Q: What does DFT-PBE give for SnC3 (space group P-4m2) (-1.6% uniaxial strain along [001])?
A: The V/N is 10 Å^3/atom.

Q: What does DFT-PBEsol give for Hg5S4Te (space group #119) (biaxial ε_∥ = +3%, (100) plane)?
A: The V/N is 28 Å^3/atom.

Q: What does PBE+U give for spinel MnNi2O4?
A: The V/N is 11 Å^3/atom.

Task: estimate the MACE-MPA-0 (machine-learned potential) result for AlGaO3 (space group #167).
Answer: V/N 9 Å^3/atom

Q: What does DFT-PBEsol give for Ni3CdN (space group Pm-3m)?
A: The V/N is 11 Å^3/atom.
When it is measured, the volume is 11.40 Å³/atom (diffraction).

Task: estimate the DFT-PBEsol result for Ba2SnPbO6 (space group P4/mmm) (-1% biaxial strain in the (100) plane).
Answer: V/N 15 Å^3/atom

Q: What does DFT-PBE give for CdCu2O3 (space group I-4m2)?
A: The V/N is 13 Å^3/atom.

Task: estimate the PET-MAD-S 1.6 (machine-learned potential) result for VCoSi (space group Amm2) (+3% biaxial strain in the (001) plane).
Answer: V/N 12 Å^3/atom
In the lab, unstrained VCoSi (Pnma) shows a volume of 12.23 Å³/atom (293 K, diffraction).

Task: estimate the PBE+D3(BJ) result for In3GaTeSe3 (space group Cm) (+2% uniaxial strain along [001]).
Answer: V/N 30 Å^3/atom

Q: What does DFT-PBEsol give for Hf4N3 (space group #139)?
A: The V/N is 13 Å^3/atom.

Q: What does DFT (r2SCAN) give for rock-salt CsCl (space group Fm-3m)?
A: The V/N is 43 Å^3/atom.
Measurements on it find a volume of 43.24 Å³/atom (diffraction).

Task: estimate the PET-OMat-S (machine-learned potential) result for B2FeNi (space group #11) (uniaxial strain ε = +0.8% along [001]).
Answer: V/N 8 Å^3/atom